Simulation summary

monoclinic SrBiO2Br in P21/m | GGA-PBEsol | volume per atom: 22.6 Å^3/atom; vs experimental value: SrBiO2Br (Cmcm): volume = 20.88 Å³/atom (diffraction)
monoclinic BiSbTe2O7 in C2 | MACE-MPA-0+D3(BJ) (machine-learned potential) | volume per atom: 15.8 Å^3/atom
tetragonal ordered PbS0.8Se0.2 in I4/m | GGA-PBEsol | volume per atom: 26.3 Å^3/atom
KIrF6 in R-3m | r2SCAN+rVV10 | volume per atom: 14.4 Å^3/atom
monoclinic Pt4Zn2SiGe in Pm | MACE-MPA-0 (machine-learned potential) | volume per atom: 16.3 Å^3/atom
hexagonal NbCr6Ge6 in P6/mmm | r²SCAN | volume per atom: 13.5 Å^3/atom
hexagonal CrN in P63/mmc | GGA-PBEsol | volume per atom: 7.8 Å^3/atom; vs experimental value: CrN (Fm-3m): volume = 8.92 Å³/atom (diffraction)
CoPt7 in Fm-3m | r²SCAN | volume per atom: 14.9 Å^3/atom
rhombohedral Ba2Ta15O32 in R-3 | vdW-DF3-opt2 | volume per atom: 12.8 Å^3/atom; vs experimental value: volume = 12.61 Å³/atom (diffraction)
wurtzite AlSb | PET-OMAD-S+D3(BJ) (machine-learned potential) | volume per atom: 28.2 Å^3/atom; vs experimental value: AlSb (F-43m): volume = 28.86 Å³/atom (diffraction)
orthorhombic MnCu2Ge in Cmcm | SevenNet-0 (machine-learned potential) | volume per atom: 12.9 Å^3/atom
tetragonal Cd6NiPtAu4 in I4/mmm | PET-OMat-S (machine-learned potential) | volume per atom: 18.4 Å^3/atom
RhCu2Al3 in P4/mmm | r²SCAN | volume per atom: 13.0 Å^3/atom
monoclinic Cs2Rb2Ag2PAs in Pm | HSE | volume per atom: 34.8 Å^3/atom
ScHfZrAl3 in Imm2 | r²SCAN | volume per atom: 19.0 Å^3/atom
monoclinic HfSn3S5Se3 in Pm | r2SCAN+D3(BJ) | volume per atom: 24.3 Å^3/atom
tetragonal Pb8Te in I4/mmm | PET-MAD-S 1.6 (machine-learned potential) | volume per atom: 31.3 Å^3/atom
orthorhombic SrYAgSSe2 in Cmcm | GGA-PBEsol | volume per atom: 23.5 Å^3/atom
pyrochlore Sc2Si2O7 in Fd-3m | rSCAN | volume per atom: 9.1 Å^3/atom; vs experimental value: Sc2Si2O7 (C2/m): volume = 11.47 Å³/atom (diffraction)
tetragonal YScZnIn in P42/mmc | HISS | volume per atom: 22.8 Å^3/atom
orthorhombic SrCaCu4O6 in Pmm2 | SevenNet-0 (machine-learned potential) | volume per atom: 13.2 Å^3/atom
Ba3AsPO2Se6 in P3m1 | MACE-MPA-0 (machine-learned potential) | volume per atom: 29.2 Å^3/atom
tetragonal Zr5TaZn4 in P4/mmm | r²SCAN | volume per atom: 18.9 Å^3/atom
tetragonal ordered Rb0.5Li0.5Cl in P4/nmm | GGA-PBEsol | volume per atom: 25.3 Å^3/atom
TiSiC2 in Pmc21 | r²SCAN | volume per atom: 11.4 Å^3/atom
trigonal LiRhS2 in P-3m1 | HSE | volume per atom: 15.6 Å^3/atom
monoclinic Zr6N5O in C2/m | r²SCAN | volume per atom: 12.1 Å^3/atom
cubic Ca8Rh in Fm-3m | r²SCAN | volume per atom: 39.1 Å^3/atom
monoclinic AgSb in P21/m | GGA-PBEsol | volume per atom: 21.8 Å^3/atom
monoclinic RbLi2AcBiSb in C2/m | SevenNet-l3i5 (machine-learned potential) | volume per atom: 34.1 Å^3/atom
RbHgBr3 in C2/m | GGA-PBEsol | volume per atom: 36.1 Å^3/atom
Cd2In2O5 in R3m | GGA-PBEsol | volume per atom: 14.6 Å^3/atom